Calculated properties

[r2SCAN0] LiTaRuSi [F-43m]: mean atomic volume = 13 Å³/atom
[r2SCAN-L] TaNbIr [Fmmm, No. 69] (remark: doubtful: it includes the strain energy of another functional's geometry): enthalpy of formation = -0.4 eV per atom
[optB88-vdW] PdIr2Si2 [P-3m1, No. 164]: average DOS within approximately ±0.2 eV of the Fermi level = 0.558 states/eV per atom
[PBEsol+SOC] KScTe4 [P4/nbm, No. 125]: average DOS within approximately ±0.4 eV of the Fermi level = 0.306 states/eV per atom
[MACE-MPA-0 (machine-learned potential)] Ca2BiNbO6 [C2/m, No. 12]: incompressibility = 128 GPa
[r2SCAN] PtNi [Pmmn, No. 59]: average DOS within approximately ±0.2 eV of the Fermi level = 1.119 states/eV per atom, spin polarization near E_F = -73.22 %, maximum local spin moment = 0.918 μB; vs observed: Ni0.5Pt0.5 (alloy, Fm-3m): ordered moment = 0.28 μB (for Ni, magnetic diffuse neutron scattering)
[PET-MAD-S 1.6 (machine-learned potential)] BaAg2AlTe4 [I-42m]: mean atomic volume = 32 Å³/atom
[PBEsol] Sc4GeTe3 [Pm-3m]: enthalpy of formation = -1.1 eV per atom
[PBEsol] MoSn2 [P6222, No. 180]: average DOS within approximately ±0.4 eV of the Fermi level = 0.489 states/eV per atom
[r2SCAN] Ni2TlSe2 [I4/mmm, No. 139]: average DOS within approximately ±0.2 eV of the Fermi level = 0.931 states/eV per atom
[r2SCAN+rVV10] Mg2Hg3S5 [I-4m2, No. 119]: enthalpy of formation = -0.8 eV per atom
[r2SCAN] PbCdSe2 [P3m1, No. 156]: mean atomic volume = 34 Å³/atom